Task: estimate the GGA-PBE result for the (110) surface of MnZn [Pm-3m] (17.0 Å film) (remark: not the ground state; doubtful).
Answer: spin polarisation near the Fermi level -44.49 %

Q: What does GGA-PBE give for the tetragonal RhCoAl2 (110) surface [P4/mmm] (thickness t = 6.2 Å) (remark: doubtful)?
A: The spin polarisation near the Fermi level is -12.73 %.

Task: estimate the DFT-LDA result for a neutral Ni vacancy in L12 Ni3Fe [Pm-3m] (32-site supercell).
Answer: spin polarisation near the Fermi level -49.12 %, net spin moment of the cell 36.07 μB and largest spin moment on one atom 2.750 μB

Task: estimate the GGA-PBEsol result for the (0001) surface of LiFe6Ge4 [R-3m] (12.7 Å film) (remark: doubtful).
Answer: spin polarisation near the Fermi level -53.64 %

Task: estimate the revPBE result for Sr2SbVO6 [Pm].
Answer: spin polarisation near the Fermi level 66.61 % and largest spin moment on one atom 0.694 μB

Task: estimate the GGA-PBEsol result for monoclinic FeCo4Pd [Cm].
Answer: spin polarisation near the Fermi level -54.75 %, largest spin moment on one atom 2.537 μB and energy of mixing from FeCo5 and FePd5 in the Cm structure 52.58 meV/atom

Task: estimate the GGA-PBE result for the tetragonal Fe2CoPd (110) surface [P4/mmm] (thickness t = 5.7 Å) (remark: doubtful).
Answer: spin polarisation near the Fermi level -61.05 %

Task: estimate the GGA-PBEsol result for the hexagonal NiFe (11-20) surface [P-6m2] (thickness t = 8.6 Å) (remark: doubtful).
Answer: spin polarisation near the Fermi level -71.06 %

Task: estimate the GGA-PBEsol result for the cubic MnCoNi2 (110) surface [F-43m] (thickness t = 7.9 Å).
Answer: spin polarisation near the Fermi level -48.86 % and largest spin moment on one atom 3.494 μB

Task: estimate the GGA-PBE result for cubic cobalt metal [Fm-3m].
Answer: spin polarisation near the Fermi level -68.64 %, largest spin moment on one atom 1.660 μB, Drude plasma energy (mean over directions) 7.412 eV and resistivity times mean free path, ρλ (mean over directions) 4.575 10⁻¹⁶ Ω m²
When Co (P63/mmc) is measured, the plasma energy is 3.97 eV (Drude fit by eye to infrared optical constants) and the product of resistivity and mean free path is 12.2 10⁻¹⁶ Ω m² (film, by Fuchs' model, Fuchs-Sondheimer fit of resistivity against thickness). When Co (cubic close-packed (fcc), nanocrystalline, Fm-3m) is measured, the ordered moment is 1.8 μB (film, 21.6 nm, for Co, 300 K, SQUID magnetometry).

Q: What does GGA-PBE give for a substitutional Co atom in cubic metallic silver [Fm-3m] (1 out of 27)?
A: The spin polarisation near the Fermi level is -23.89 %, the net spin moment of the cell is 1.307 μB and the largest spin moment on one atom is 1.715 μB.

Task: estimate the GGA-PBE result for L21 Co2FeAl (remark: doubtful: the average over energy may be far from the value at the Fermi level itself, and can even change the other way).
Answer: spin polarisation near the Fermi level 3.54 %

Task: estimate the GGA-PBEsol result for cubic TiCo [Pm-3m] (remark: doubtful).
Answer: spin polarisation near the Fermi level 10.46 %

Q: What does r²SCAN+rVV10 give for a Ga-on-As substitution in MnP-type cobalt monoarsenide (1 out of 16) (remark: doubtful: the average over energy may be far from the value at the Fermi level itself, and can even change the other way)?
A: The spin polarisation near the Fermi level is 21.63 %.

Q: What does GGA-PBE give for Co2CrSi [Fm-3m] (remark: doubtful: the average over energy may be far from the value at the Fermi level itself, and can even change the other way)?
A: The spin polarisation near the Fermi level is 81.93 %.

Q: What does GGA-PBEsol give for a (001)-oriented film of CoFe (around 8 Å thick, {110} surface in the parent cubic setting, substitutional Mn on the outermost Fe sites)?
A: The spin polarisation near the Fermi level is -13.06 % and the largest spin moment on one atom is 2.491 μB.